We ran PBEsol on AlAuS2 (No. 166) and found that its formation energy from the elements is -0.75 eV per atom.
We ran AM05 on Ga2AgLa (No. 166) (remark: without LO-TO splitting) and found that its highest Γ-point phonon frequency is 188 cm-1.
When niobium indium carbide MAX phase is calculated with HSE06, the near-Fermi-level density of states (DOS, window half-width ≈ 0.2 eV) is 0.351 states/eV per atom.
We ran r²SCAN on Mo2W2Ta (No. 139) and found that its average volume per atom is 16.2 Å³ per atom.
We ran r²SCAN+D3(BJ) on GaCsH4 (No. 216) and found that its average volume per atom is 19.8 Å³ per atom.
We ran PBEsol on GaNi2V (No. 123) (remark: without LO-TO splitting) and found that its highest Γ-point phonon frequency is 283 cm-1.
When In4PBi2Sb (No. 115) is calculated with PET-OMAD-S (machine-learned potential), the VRH shear modulus G is 17.00 GPa, the E_Hill is 44.86 GPa, the stiffness matrix element C11 is 67.32 GPa, the stiffness matrix element C12 is 22.35 GPa, the stiffness matrix element C13 is 34.35 GPa and the stiffness matrix element C33 is 55.61 GPa.
We ran SG4 on CuRb3I2 (No. 71) ((001) biaxial strain, ε = +0.5%) (remark: without LO-TO splitting) and found that its highest Γ-point phonon frequency is 74 cm-1.
We ran LDA on Zn3CdS4 (No. 38) and found that its average volume per atom is 19.9 Å³ per atom.
When Al2In2PAs3 (No. 156) ((10-10) biaxial strain, ε = +2.4%) is calculated with HSE06, the computed lowest direct band-gap energy E_dir is 1.105 eV, the energy difference ΔE with respect to the unstrained lattice is 12.12 meV atom⁻¹ and the avg. in-plane stress (+ = tension) is 3.165 GPa.
When Bi2GaInO8 (No. 2) is calculated with r²SCAN (remark: without LO-TO splitting), the highest Γ-point phonon frequency is 691 cm-1.
We ran OFR2 on SnCdPb2Te4 (No. 160) and found that its average volume per atom is 31.3 Å³ per atom.
When WTeSe4 (No. 10) is calculated with r²SCAN+SOC (remark: doubtful: it includes the strain energy of another functional's geometry), the mixing enthalpy with respect to R-3m TeSe2 and R-3m WSe2 is 59.87 meV atom⁻¹.
When Sb2Se2Te (No. 160) (uniaxially strained by +0.5% along [0001]) is calculated with rev-vdW-DF2, the unit-cell parameter a is 4.146 Å, the c lattice constant is 29.25 Å, the crystal density is 6.053 g cm⁻³, the average nearest-neighbour interatomic distance is 2.932 Å, the shortest Sb–X distance (X in the first shell) is 2.844 Å and the maximum first-shell Sb–neighbour separation r_max is 3.042 Å. Experimentally, unstrained Sb2Se2Te (R3m) has a = 4.112, c = 29.495 Å (diffraction).
When Fe2Ni3Au (P4/mmm) (on the lattice of Fe2Ni3Cu) is calculated with HSE06, the computed band gap is 0.00 eV.
When calcite-type zinc carbonate (pressure: 6 GPa) is calculated with DD-RSH-CAM, the computed lowest direct band-gap energy E_dir is 9.435 eV.
When RhLi2CsCl6 (No. 148) (pressure: 6 GPa) is calculated with r²SCAN, the wavenumber of the lowest-lying optical phonon at the Brillouin zone centre (negative if imaginary) is 53.17 cm-1.
When Sn2Ge7Si3 (No. 156) is calculated with r²SCAN+SOC, the formation energy from the elements is 0.09 eV per atom.
We ran LDA on Pd5Mn (No. 65) and found that its near-Fermi-level density of states (DOS, window half-width ≈ 0.2 eV) is 1.251 states/eV per atom, its spin polarization near EF is 16.24 % and its maximum local spin moment is 3.739 μ_B.
We ran r²SCAN on BaCa3CdTe5 (Cm) and found that its bulk modulus B0 is 34 GPa.
We ran HSE06 on NiYLiSi (No. 216) and found that its computed lowest direct band-gap energy E_dir is 1.264 eV.
When Sc2SiAl (No. 51) is calculated with BEEF-vdW, the formation energy from the elements is -0.49 eV per atom.
When LaTeF (No. 129) is calculated with r²SCAN0, the computed lowest direct band-gap energy E_dir is 2.293 eV.
We ran PBEsol on Cd3Hg3Se5Te (P3m1) (-1% biaxial strain in the (10-10) plane) and found that its wavenumber of the lowest-lying optical phonon at the Brillouin zone centre (negative if imaginary) is 15.01 cm-1.